Simulation summary

We ran DFT-r2SCAN on K2Ni3C14Te4 (P6/m) and found that its mass per unit volume is 3.85 g/cm³, its decomposition energy ΔE_d (compound minus competing phases) is 20 meV atom⁻¹, its atomization energy per atom is 5.90 eV per atom and its electronic DOS g(E_F) is 0.09 per eV per atom.
We ran vdW-DF-cx on Ta(SeO3)F3 (R-3) and found that its sliding energy barrier is 0.70 meV/Å² and its sliding barrier ΔE_slide (larger value if there are two inequivalent gaps) is 4.14 meV/Å².
We ran r²SCAN+rVV10 on ordered BeTe0.5Se0.5 (P41212, no. 92) and found that its heat of formation is -0.61 eV per atom.
We ran r²SCAN, quasi-harmonic to first order on Sc2MoSi2 (P4/mbm, no. 127) and found that its α_c (300 K, r²SCAN) is 10.5 ppm/K.
When K3AlTe3 (P21/c) is calculated with r²SCAN+rVV10, the B_0 is 16 GPa.
When GaAl2N3 (Cmc21) is calculated with DD-RSH-CAM with spin-orbit coupling, the theoretical E_g is 5.50 eV. As measured, GaAl2N3 (alloy, P63mc) has a band gap of 4.87 eV (film, optical transmittance and reflectance).
When a (01-15) slab of La2Ni2Se (R-3m, no. 166) is calculated with DFT-r2SCAN, the surface energy per unit area is 0.80 J/m2.
We ran DFT-HSE06 on Ba3Hf2Nb2O12 (Pn-3m, no. 224) and found that its net magnetic moment μ is 0.00 μB per atom.
We ran r²SCAN+rVV10 on AuPO3 (Pmma, no. 51) and found that its B_0 is 47 GPa.
We ran DFT-r2SCAN on CsSc3O5 (Pnma, no. 62) and found that its heat of formation is -3.45 eV per atom.
When Mg2Cr8Pd9Pt4Cd (P4/mmm) is calculated with r²SCANh, the mean atomic volume is 15.0 Å^3/atom.
We ran DFT-r2SCAN on Ba3Tb2O4(O2)2 (Cmce, no. 64) and found that its mean atomic volume is 16.9 Å^3/atom.
When Hf4N5H2 (P-3m1) is calculated with DFT-PBEsol, the heat of formation is -1.46 eV per atom.
When 2H-SiC (P63mc) is calculated with r²SCAN for the defects, against the other code's G0W0 band edges, the p-type doping limit above the G0W0 VBM is -0.43 eV and the depth of the n-type pinning level below the G₀W₀ quasiparticle CBM is -1.15 eV.
We ran DFT-r2SCAN on KSc12Hf6C8N7Cl6 (P31m, no. 157) and found that its G is 49 GPa and its Young's modulus E is 123 GPa.
When Hf2Si3 (P-4m2, no. 115) is calculated with r²SCAN, harmonic, the lowest zone-center optical phonon frequency from r2SCAN (imaginary modes shown as negative) is 89 1/cm, the r2SCAN maximum zone-center phonon frequency without the nonanalytic correction is 405 1/cm, the min. cell-doubling phonon freq. (r2SCAN, imaginary as negative) is 49 1/cm, the largest imaginary phonon frequency (r2SCAN, given as negative, 0 if none) is 0 1/cm, the maximum phonon frequency (r2SCAN) is 426 1/cm and the average phonon frequency (r2SCAN) is 226 1/cm.
When MgO (I4/m, no. 87) is calculated with r²SCAN+U, the mean atomic volume is 14.1 Å^3/atom. In experiments on MgO (Fm-3m), the volume is 9.34 Å³/atom (diffraction).
We ran DFT-HSE06 on NaBiTeS (P21/m, no. 11) and found that its theoretical E_g is 1.77 eV.
When NaTl2CrF6 (Fm-3m, no. 225) is calculated with r²SCAN+U, the mean atomic volume is 14.9 Å^3/atom.
We ran r²SCAN+D4 on In2Se7 (P21/c) and found that its B_0 is 14 GPa.
We ran DFT-r2SCAN on a (110) slab of PdSn7Si16O48 (P2, no. 3) and found that its surface energy per unit area is 1.10 J/m2.
When CoGaS3 (P321, no. 150) is calculated with r²SCAN+rVV10, the mass per unit volume is 4.05 g/cm³, the decomposition energy ΔE_d (compound minus competing phases) is 96 meV atom⁻¹ and the atomization energy per atom is 4.03 eV per atom.
When Sr2AgSF3 (P4/nmm, no. 129) is calculated with DFT-r2SCAN, the net magnetic moment μ is 0.00 μB per atom.
We ran DFT-r2SCAN on a (110) slab of Zn24S23 (Cm, no. 8) and found that its surface energy per unit area is 0.74 J/m2.
When diamond-cubic Ge is calculated with r²SCANh, the theoretical min. direct gap is 0.89 eV, the mass per unit volume is 5.33 g/cm³ and the decomposition energy ΔE_d (compound minus competing phases) is -2 meV atom⁻¹. When it is measured, the density is 5.32 g/cm³ (diamond, 298 K).
When LiCu (P4/nmm) is calculated with r²SCAN+rVV10, the mass per unit volume is 4.34 g/cm³, the decomposition energy ΔE_d (compound minus competing phases) is 58 meV atom⁻¹, the atomization energy per atom is 2.82 eV per atom and the electronic DOS g(E_F) is 0.35 per eV per atom.
We ran DFT-HSE06 on TlHoTe2 (R-3m, no. 166) (remark: 4f levels left out) and found that its theoretical min. direct gap is 1.97 eV and its theoretical energy gap including spin-orbit interaction is 0.83 eV.
We ran DFT-r2SCAN on Pd2AlGe (P21/m, no. 11) and found that its heat of formation is -0.58 eV per atom.
When Y2CdGa3Ge (P-3m1, no. 164) is calculated with DFT-r2SCAN, the mean atomic volume is 21.6 Å^3/atom.
When PtGe2Te2I4 (P-3m1, no. 164) is calculated with DFT-HSE06, the theoretical E_g is 0.90 eV.
We ran DFT-r2SCAN on Cu3Sn (P63/mmc, no. 194) and found that its heat of formation is 0.03 eV per atom. In experiments on Cu3Sn (orthorhombic Cu3Ti type, Pmmn), the formation enthalpy is -32.8 kJ/mol.
When a (0001) slab of Pt3AsSe5 (P31m, no. 157) is calculated with the study of adsorption in HSE06+D4 (starting from r²SCAN's structures) (remark: at this coverage), the energy change on hydrogen adsorption using the HSE06 hybrid functional with Grimme's D4 dispersion is -0.15 eV, the energy change on sulfur adsorption using the HSE06 hybrid functional with Grimme's D4 dispersion is 0.34 eV and the difference in adsorption energies ΔE_ads(H) − ΔE_ads(S) from D4-corrected HSE06 is -0.50 eV.